First-principles data

ordered Ga₀.₅Sc₀.₅N (P4/mmm, no. 123) by LDA (remark: without LO-TO splitting) → highest zone-center phonon 568 cm⁻¹
potassium niobium oxide (C2/m, no. 12) by PBEsol (remark: without LO-TO splitting) → highest zone-center phonon 733 cm⁻¹; vs experiment: KNbO3 (orthorhombic perovskite, Amm2): highest zone-centre phonon 600 cm⁻¹ (ceramic, 300 K, Raman)
calcium bismuth tantalum oxide Ca₂BiTaO₆ (Pmm2, no. 25) by revPBE (remark: without LO-TO splitting) → highest zone-center phonon 801 cm⁻¹
lithium copper oxide Li₃Cu₅O₄ (C2, no. 5) by MACE-MPA-0 (machine-learned potential) (remark: without LO-TO splitting) → highest zone-center phonon 718 cm⁻¹
InAlPAs (P3m1), +3% uniaxial strain along [11-20] by PET-MAD-S 1.6 (machine-learned potential) (remark: without LO-TO splitting) → highest zone-center phonon 372 cm⁻¹
ordered HgI₀.₂₅Cl₁.₇₅ (Pm, no. 6) by LDA (remark: without LO-TO splitting) → highest zone-center phonon 301 cm⁻¹
LaB6 (Pm-3m) by PET-MAD-S 1.6 (machine-learned potential) (remark: without LO-TO splitting) → highest zone-center phonon 1032 cm⁻¹; vs experiment: highest zone-centre phonon 1262 cm⁻¹ (single crystal, A1g mode, highest of the Raman-active modes, Raman scattering)
ordered ZnSe₀.₄Te₀.₆ (Cm, no. 8) by PET-OMAD-S (machine-learned potential) (remark: without LO-TO splitting) → highest zone-center phonon 214 cm⁻¹
titanium monosilicide (Cmmm, no. 65), under uniaxial strain of +2% in the [100] direction by LDA (remark: without LO-TO splitting) → highest zone-center phonon 369 cm⁻¹
Ti₃CN₂ (P3̄m1, no. 164) by PET-OMAD-S (machine-learned potential) (remark: without LO-TO splitting) → highest zone-center phonon 676 cm⁻¹
Hf₃S₄Se₂ (P3̄m1, no. 164), under biaxial strain of +1% in the (0001) plane by rev-vdW-DF2 (remark: without LO-TO splitting) → highest zone-center phonon 318 cm⁻¹
LN (Amm2, no. 38) by PBEsol (remark: without LO-TO splitting) → highest zone-center phonon 710 cm⁻¹; vs experiment: LiNbO3 (R-3): highest zone-centre phonon 738 cm⁻¹ (powder, Raman scattering)
La-Zn compound LaZn₂ (P6/mmm, no. 191), strained +0.75% in shear between [11̄00] and [0001] by PBEsol (remark: without LO-TO splitting) → highest zone-center phonon 168 cm⁻¹
Al₄PN₃ (P4̄3m, no. 215) by PBE (remark: without LO-TO splitting) → highest zone-center phonon 577 cm⁻¹
ordered AlAs₀.₅Sb₀.₅ (R3m, no. 160) by rVV10 (remark: without LO-TO splitting) → highest zone-center phonon 340 cm⁻¹
wurtzite indium(III) nitride, under biaxial strain of -2.25% in the (112̄0) plane by PBE (remark: without LO-TO splitting) → highest zone-center phonon 556 cm⁻¹; vs experiment: InN (F-43m): highest zone-centre phonon 457 cm⁻¹ (film, Raman scattering)
W2Se3S, sheet, +2% biaxial strain in its plane by Stillinger-Weber (force field) (remark: without LO-TO splitting) → highest zone-center phonon 456 cm⁻¹
Pb2BiNbO6 (Amm2) by MACE-MPA-0 (machine-learned potential) (remark: without LO-TO splitting) → highest zone-center phonon 755 cm⁻¹
Ta3MoSe6 (R3) by PET-OMAD-S (machine-learned potential) (remark: without LO-TO splitting) → highest zone-center phonon 282 cm⁻¹
trisodium arsenide (Fm3̄m, no. 225) by PET-OMat-S (machine-learned potential) (remark: without LO-TO splitting) → highest zone-center phonon 172 cm⁻¹
Zn-Al compound ZnAl₄ (Ccce, no. 68) by PET-OMAD-S (machine-learned potential) (remark: without LO-TO splitting) → highest zone-center phonon 322 cm⁻¹
HfSiGe₂ (P3m1, no. 156) by PET-OMat-S (machine-learned potential) (remark: without LO-TO splitting) → highest zone-center phonon 323 cm⁻¹
W-Re compound WRe (Cmmm, no. 65) by EAM (force field) (remark: without LO-TO splitting) → highest zone-center phonon 213 cm⁻¹
calcium magnesium zinc arsenide CaMgZn₄As₄ (P2/m, no. 10) by PBEsol (remark: without LO-TO splitting) → highest zone-center phonon 232 cm⁻¹